Na3NiF6 (P21/c): theory against experiment

Volume. Calculations give 11.81 Å³/atom with r2SCAN+rVV10, 12.69 Å³/atom with PBE+U, 11.86 Å³/atom with r2SCAN+U and 11.85 Å³/atom with r2SCAN. Measurements give 12.11 Å³/atom (diffraction).